crystal & space group & case & method & result & experiment \\
\hline
CsMg₂Cu₂As₃ & Pmmm & - & GGA-PBEsol & density of states N(E) averaged over approximately EF ± 0.2 eV 0.452 states/eV per atom & - \\
Au₂AgPd₇Sn₂ & Cm & - & DFT-LDA & density of states N(E) averaged over approximately EF ± 0.4 eV 0.465 states/eV per atom & - \\
Pd₂NiSiGe₂ & P4̄m2 & - & r²SCAN & density of states N(E) averaged over approximately EF ± 0.2 eV 0.293 states/eV per atom & - \\
silver orthoarsenate (Ag₃AsO₄) & R3c & +1% uniaxial strain along [11-20] & r²SCAN & calculated minimum direct energy gap 0.467 eV & Ag3AsO4 (P-43n): optical gap = 1.55 eV (from a Tauc plot for direct transitions, at an unstated temperature, by diffuse reflectance, on a powder) \\
Sr₄Hg₅La & P4/mmm & - & MACE-MPA-0 (machine-learned potential) & compression modulus 31 GPa & - \\
La₂Ni₄ZnGa₃ & P4̄m2 & - & r²SCAN & atomic volume 17.3 Å^3/atom & - \\
Pd₂GaPb₃ & Fmm2 & - & PET-OMAD-S (machine-learned potential) & GH 19.40 GPa; Young's modulus (Voigt–Reuss–Hill average) 53.57 GPa; ν_VRH 0.381; polycrystalline longitudinal sound velocity 2.929 km s⁻¹; S-wave velocity of the polycrystalline material 1.287 km s⁻¹; θD from the mean sound velocity 155.9 K & - \\
Hf3ZrO8 & P-4m2 & -3% biaxial strain in the (110) plane & GGA-PBEsol & calculated minimum direct energy gap 4.095 eV & - \\
TaSn₂Pt₂Se₁₀ & P3̄m1 & +1.6% uniaxial strain along [1-100], other dimensions held & DFT-LDA & density of states N(E) averaged over approximately EF ± 0.4 eV 0.242 states/eV per atom & - \\
In₅Sb₃S₃ & Pmm2 & on the lattice of In5As3S3 & r²SCAN & average nearest-neighbor distance 2.527 Å; avg. NN distance at the Sb site (4 neighbors) 2.718 Å & - \\
MnGe₄S₅ & I4 & spins alternating (101) planes & SCAN+rVV10 & highest spin moment of any atom 4.301 Bohr magnetons & - \\
AgH₄WNSe₄ & I4̄ & - & mBJ & median ħω of optical transitions 4.209 eV & - \\
Pt₂AgAuGa₄ & Pm & - & PET-OMat-S (machine-learned potential) & atomic volume 17.4 Å^3/atom & - \\
Ta₄SnC₂Se & P6̄m2 & - & rMS-RPBEl & density of states N(E) averaged over approximately EF ± 0.2 eV 0.358 states/eV per atom & - \\
AlB₂Sb₃ & P6₃mc & - & MS-B86bl & atomic volume 21.9 Å^3/atom & - \\
LaZrC2 & R-3m & - & SevenNet-l3i5 (machine-learned potential) & GH 67.50 GPa; Young's modulus (Voigt–Reuss–Hill average) 177.3 GPa; C11 242.6 GPa; C12 90.98 GPa; C13 120.8 GPa; C33 291.4 GPa & - \\
C₁₄H₁₀N₂ & P2₁/c & - & mBEEF & calculated band gap 2.81 eV & - \\
CsAuMnTe2 & Cmme & spins up-up-down & r²SCAN & net magnetization 0.33 μB/atom & - \\
CaFeNiSi₂ & I4̄m2 & - & MACE-MPA-0 (machine-learned potential) & formation energy from the elements -0.55 eV per atom & - \\
Zr₂MnCd & P4/mmm & at 7.5 GPa & r²SCAN & calculated band gap 0.00 eV & - \\
HfSn₂PtSe₈ & P3m1 & - & r²SCAN+rVV10 & atomic volume 24.9 Å^3/atom & - \\
Nb₂Co & I4/mcm & - & SG4 & atomic volume 15.1 Å^3/atom & - \\
Co₃Pt₂Pd₂Ni & P4̄m2 & - & EAM (force field) & compression modulus 218 GPa & - \\
Rb2NaNF6 & Fm-3m & on the lattice of Cs2NaNF6 & evGW0@r²SCAN & calculated minimum direct energy gap 6.167 eV & - \\
FeRu7 & Fm-3m & - & PET-OMat-S (machine-learned potential) & atomic volume 13.5 Å^3/atom & - \\
Zr4CuZnGa2 & R-3m & - & r²SCAN & formation energy from the elements -0.40 eV per atom & - \\
ZnMnAsO & P4/nmm & spins parallel & r²SCAN & atomic volume 18.0 Å^3/atom & - \\
ordered Sr₁.₅Ca₁.₅Pb₅ & C2 & - & HSE & atomic volume 32.4 Å^3/atom & - \\
Ru₂AgCu₅ & P3m1 & - & PET-OMat-S (machine-learned potential) & GH 56.88 GPa; Young's modulus (Voigt–Reuss–Hill average) 152.9 GPa; C11 268.2 GPa; C12 150.0 GPa; C13 97.79 GPa; C33 254.1 GPa & - \\
molybdenum mononitride (MoN) & P6₃/mmc & +2.4% uniaxial strain along [1-100] & WC & density of states N(E) averaged over approximately EF ± 0.2 eV 0.400 states/eV per atom & - \\
InSc3N4 & Imm2 & - & GGA-PBEsol & reciprocal of the direction-averaged inverse hole effective mass 0.460 m_e; GH 64.12 GPa; Young's modulus (Voigt–Reuss–Hill average) 170.2 GPa; ν_VRH 0.328; polycrystalline longitudinal sound velocity 7.304 km s⁻¹ & - \\
NbMoCdC & P-3m1 & - & PET-OMAD-S (machine-learned potential) & formation energy from the elements -0.19 eV per atom & - \\